Task: estimate the r²SCAN result for Ta6S (space group P-1).
Answer: highest mode slope 3.5 cm-1/GPa, highest mode Gruneisen parameter 1.81, least Gruneisen parameter of modes from 50 cm-1 -1.7 and bulk modulus 204 GPa

Q: What does r²SCAN give for apatite-type Sr5(AsO4)3F?
A: The highest mode slope is 5.5 cm-1/GPa, the highest mode Gruneisen parameter is 0.47, the least Gruneisen parameter of modes from 50 cm-1 is -3.1 and the bulk modulus is 75 GPa.

Task: estimate the r²SCAN result for IrP3O9 (space group P-1).
Answer: highest mode slope -0.8 cm-1/GPa, highest mode Gruneisen parameter -0.01, least Gruneisen parameter of modes from 50 cm-1 -0.25 and bulk modulus 23 GPa

Q: What does r²SCAN give for BaPdAs2 (space group Cmcm)?
A: The highest mode slope is 4.7 cm-1/GPa, the highest mode Gruneisen parameter is 1.72, the least Gruneisen parameter of modes from 50 cm-1 is 1.0 and the bulk modulus is 71 GPa.

Q: What does r²SCAN+rVV10 give for ZnIn2Se4 (space group I-4)?
A: The highest mode slope is 6.8 cm-1/GPa, the highest mode Gruneisen parameter is 1.19, the least Gruneisen parameter of modes from 50 cm-1 is -0.2 and the bulk modulus is 38 GPa.

Task: estimate the r²SCAN result for EuTl2 (space group P63/mmc).
Answer: highest mode slope 5.3 cm-1/GPa, highest mode Gruneisen parameter 1.70, least Gruneisen parameter of modes from 50 cm-1 0.4 and bulk modulus 35 GPa

Q: What does r²SCAN give for wolframite-type MgWO4?
A: The highest mode slope is 4.1 cm-1/GPa, the highest mode Gruneisen parameter is 0.66, the least Gruneisen parameter of modes from 50 cm-1 is -0.45 and the bulk modulus is 149 GPa.
Measurements on MgWO4 (P2/c) find a bulk modulus of 160 GPa (wolframite, powder, high-pressure x-ray diffraction).

Task: estimate the r²SCAN result for tau-boride Ti3Co20B6.
Answer: highest mode slope 4.1 cm-1/GPa, highest mode Gruneisen parameter 1.66, least Gruneisen parameter of modes from 50 cm-1 1.21 and bulk modulus 235 GPa

Q: What does r²SCAN give for bixbyite Gd2O3?
A: The highest mode slope is 5.4 cm-1/GPa, the highest mode Gruneisen parameter is 1.34, the least Gruneisen parameter of modes from 50 cm-1 is -1.0 and the bulk modulus is 142 GPa.
When it is measured, the bulk modulus is 134 GPa (C-type cubic, B0' fixed at 4).

Task: estimate the r²SCAN result for Pd3B (space group Pnma).
Answer: highest mode slope 3.5 cm-1/GPa, highest mode Gruneisen parameter 1.23, least Gruneisen parameter of modes from 50 cm-1 0.2 and bulk modulus 189 GPa

Task: estimate the r²SCAN result for NbNiP (space group Pnma).
Answer: highest mode slope 2.7 cm-1/GPa, highest mode Gruneisen parameter 1.54, least Gruneisen parameter of modes from 50 cm-1 1.3 and bulk modulus 233 GPa

Task: estimate the r²SCAN+U result for Cs2NaFeF6 (space group Fm-3m).
Answer: highest mode slope 7.0 cm-1/GPa, highest mode Gruneisen parameter 0.61, least Gruneisen parameter of modes from 50 cm-1 0.35 and bulk modulus 42 GPa

Task: estimate the r²SCAN result for CaSi(PO4)2 (space group C2/m).
Answer: highest mode slope 3.8 cm-1/GPa, highest mode Gruneisen parameter 0.27, least Gruneisen parameter of modes from 50 cm-1 0.13 and bulk modulus 88 GPa

Q: What does r²SCAN give for SrPd2P2 (space group I4/mmm)?
A: The highest mode slope is 10.8 cm-1/GPa, the highest mode Gruneisen parameter is 3.18, the least Gruneisen parameter of modes from 50 cm-1 is 1.62 and the bulk modulus is 111 GPa.